Computed values

## cesium tantalum vanadium nitride (Cs₄TaV₃N₈) (space group P-4m2, #115)
r2SCAN results
crystallographic density Dx: 5.343 g/cm3
nearest-neighbor distance averaged over all atoms: 2.220 Å
lattice parameter a: 5.985 Å
c lattice constant: 8.482 Å
average distance from the V site to its 4 nearest neighbors: 1.804 Å

## intermetallic PuIn₃ (space group P4/mmm, #123)
PBEsol results
remark: not the ground state
formation enthalpy: -0.33 eV/atom

## kesterite-type CZTSe, -2% [100] uniaxial strain
PET-OMat-S (machine-learned potential) results
cell volume per atom: 23.8 Å³/atom
measured: unstrained Cu2ZnSnSe4 (I-42m): volume 22.93 Å³/atom (diffraction)

## C7H6P2 (space group P21)
rVV10 results
remark: doubtful
directional harmonic mean hole mass ⟨1/mh*⟩⁻¹: 3.238 m_0

## ZnAs2F12 (space group P-1), at 1.5 GPa
rev-vdW-DF2 results
remark: doubtful
directional harmonic mean hole mass ⟨1/mh*⟩⁻¹: 4.404 m_0

## cobalt nickel selenide (CoNi₂Se₄) (space group C2/m, #12)
vdW-DF-cx results
near-Fermi-level density of states (DOS, window half-width ≈ 0.2 eV): 0.656 states/eV per atom

## pentavanadium octasulfide (space group C2/m, #12), biaxial ε∥ = +0.5%, (100) plane
PBEsol results
net spin moment: 0.12 Bohr magnetons per atom

## Ruddlesden-Popper Zr₃Ba₄S₁₀ (space group I4/mmm, #139), -3% [110] uniaxial strain
r2SCAN results
E_strain: 6.886 meV/atom
longitudinal stress in uniaxial tension (+) or compression (−): -2.796 GPa